Calculated properties

Calculations on Ba$_3$Br$_4$Cl$_4$Sr (space group I4mm) with TPSS (remark: doubtful: it includes the strain energy of another functional's geometry) yield a heat of formation of -2.50 eV/atom. With r2SCAN+D4, we obtain for ZnIn2O4 (space group Imma) a heat of formation of -1.77 eV/atom. Measurements on HfPt (Cmcm) find a formation enthalpy of -226 kJ/mol (experimental value quoted from Gachon et al.). Calculations on HfPt (space group Pmma) with DFT-r2SCAN yield a heat of formation of -1.06 eV/atom. With PET-OMAD-S+D3(BJ) (machine-learned potential), we obtain for HgSe$_3$Zn$_2$ (space group Imm2) a heat of formation of -0.44 eV/atom. With DFT-HSE06, we obtain for ScTiB4 (space group Immm) a heat of formation of -1.02 eV/atom. With r2SCAN+SOC, we obtain for Ru$_2$TaZr (space group P4/mmm) a heat of formation of -0.54 eV/atom. With DFT-HSE06, we obtain for Ni$_2$YZn$_4$ (space group I4/mmm) a heat of formation of -0.26 eV/atom. Calculations on Ba$_2$CoO$_2$Se$_2$Zn (space group P3m1) with DFT-HSE06 (remark: not the ground state) yield a heat of formation of -1.89 eV/atom.